Computed values

Sb2OSe2 (space group P4/nmm)
functional: HSE06+D3
calculated energy gap: 0.06 eV

calcite-type gallium orthoborate (space group R-3c)
functional: r2SCANh
calculated energy gap: 6.14 eV

HgMoO4 (space group C2/c)
functional: HSE
calculated energy gap: 3.57 eV

ordered Mg0.8Zn0.2O (space group I4/m)
functional: HSE
calculated energy gap: 5.22 eV

Ac2Be2O5 (space group C2/c)
functional: HSE
calculated energy gap: 5.88 eV

Ga4GeSb2Te (space group I-42m)
functional: HSE
calculated energy gap: 0.83 eV

AgCdGaTe3 (space group Cm)
functional: QSGW
calculated energy gap: 1.19 eV

Y4ZrN5 (space group I4/m)
functional: r²SCAN
calculated energy gap: 0.00 eV

baddeleyite-type NbON (space group P21/c)
functional: HSE
calculated energy gap: 2.82 eV
measured: NbON (P21/c): optical gap = 2.1 eV (at an unstated temperature, on a film)

Ba2CuTeO6 (space group I4/mmm)
functional: r2SCAN+U
calculated energy gap: 1.39 eV

ordered Ba0.4Sr0.6Nb2O6 (space group P1)
functional: HSE
calculated energy gap: 3.62 eV
measured: Ba0.4Sr0.6Nb2O6 (tetragonal tungsten bronze, P4bm): band gap = 3.35 eV (ceramic, UV-visible absorption)

AlSiTe3 (space group P-31m)
functional: optB88-vdW
calculated energy gap: 1.04 eV

PtIn6Ge2O9 (space group Fm-3m)
functional: HSE
calculated energy gap: 2.54 eV

MgGa (space group I41/a)
functional: r²SCAN
calculated energy gap: 0.00 eV

LiPd6Al (space group P4/mmm)
functional: r²SCAN
calculated energy gap: 0.00 eV

perovskite rubidium trifluoromanganate (space group Pm-3m)
functional: HSE
calculated energy gap: 5.48 eV

Ca6MnO8 (space group Fm-3m)
functional: r²SCAN
calculated energy gap: 2.63 eV

gadolinium orthotantalate (space group P2/c)
functional: HSE
calculated energy gap: 5.71 eV

orthorhombic zinc tin nitride (space group Pna21)
functional: HSE
calculated energy gap: 1.36 eV

Ca2AlNbO6 (space group P21/c)
functional: an optimally tuned hybrid with spin-orbit coupling
calculated energy gap: 5.86 eV

Mg4Sb2O9 (space group P-3c1)
functional: r²SCAN
calculated energy gap: 3.73 eV

ZnAlON (space group Pca21)
functional: HSEsol
calculated energy gap: 3.69 eV

Tl2PbZrS4 (space group C2/c)
functional: an optimally tuned hybrid with spin-orbit coupling
calculated energy gap: 1.35 eV

CaAl2Ge2O8 (space group P-3)
functional: HSE
calculated energy gap: 5.67 eV

ZnBeO2 (space group Pna21)
functional: G0W0 with spin-orbit coupling
calculated energy gap: 5.70 eV

Cu2SiTe2Se (space group Cmc21)
functional: HSE
calculated energy gap: 1.14 eV

zinc dihydroxide (space group P212121)
functional: HSE
calculated energy gap: 4.91 eV

scheelite-type barium tungsten oxide (space group I41/a)
functional: HSE
calculated energy gap: 6.30 eV

W3Se5S (space group C2/m)
functional: HSE
calculated energy gap: 1.44 eV

LiSr2Ge3 (space group Fmmm)
functional: r2SCAN+rVV10
calculated energy gap: 0.00 eV

NiTiF6 (space group R-3)
functional: HSE
calculated energy gap: 5.04 eV

ZrGeTe4 (space group Cmc21)
functional: HSE
calculated energy gap: 0.75 eV
measured: optical gap = 0.5 eV (roughly, an indirect gap, at room temperature, from a Tauc plot, on bulk flakes)